| Crystal | Symmetry | System | Theory | Remark | Result | measured |
|---|---|---|---|---|---|---|
| Cu3Al2 | R-3m | (10-11) surface, 9.3 Å film | AM05 | - | work function 4.15 eV | - |
| ZnMoO4 | P2/c | - | HSE06 | - | unit-cell edge length a 4.700 Å; unit-cell edge length b 5.781 Å; cell parameter along the c axis 4.855 Å | a = 4.698, b = 5.738, c = 4.896 Å (single crystal, 293 K, single-crystal X-ray diffraction, on the paper's own axes) |
| CaV$_{2}$O$_{5}$ | Pmmn | - | HSE06 | not the ground state | unit-cell edge length a 3.562 Å; unit-cell edge length b 11.31 Å; cell parameter along the c axis 5.025 Å | a = 3.6 Å (X-ray diffraction, on the paper's own axes) |
| monoclinic aluminum orthoniobate | - | Hf incorporated on the Al sublattice, 12.5% Hf-doped | r2SCAN | - | calculated maximum bandgap in the neighbourhood of the Fermi energy 3.915 eV; calculated occupied-unoccupied gap 0.000 eV | - |
| ScHf$_{2}$Zr$_{4}$Ti | P4/mmm | neutral Sc-on-Hf antisite (next to 4 Ti and 8 Zr), 32-atom cell, chemical potentials of the pure elements | HSE06 | doubtful: it includes the strain energy of another functional's geometry | formation energy -0.03 eV | - |
| Sn2Ge2Si9C | Cm | - | HSE06 | - | formation energy 0.20 eV/atom | - |
| Cu$_{3}$BiSe$_{4}$ | Pmn2$_{1}$ | - | SevenNet-l3i5 (machine-learned potential) | without LO-TO splitting | highest Γ-point phonon frequency 190 cm⁻¹ | - |
| Ba$_{4}$Sr$_{8}$Mg$_{3}$In | I4mm | - | PBEsol | - | formation energy -0.08 eV/atom | - |
| MgCd$_{4}$Se$_{5}$ | I$\bar{4}$ | (100) face, 19.1 Å thick | HISS | - | IP 6.44 eV | - |
| W$_{2}$Ga$_{2}$Al$_{7}$ | C2/m | (010) face, 4.1 Å thick | rMS-RPBEl | - | work function 3.87 eV | - |
| LiScRhSb | F$\bar{4}$3m | neutral Sb-site vacancy, 64-atom host supercell | r2SCAN | - | mean radial displacement of the defect's first coordination shell (positive outward) -0.491 Å; maximum atomic displacement in the host lattice 1.067 Å | - |
| Ag2PbSnCl6 | R3 | - | PBEsol | - | calculated maximum bandgap in the neighbourhood of the Fermi energy 2.631 eV; calculated occupied-unoccupied gap 2.631 eV | - |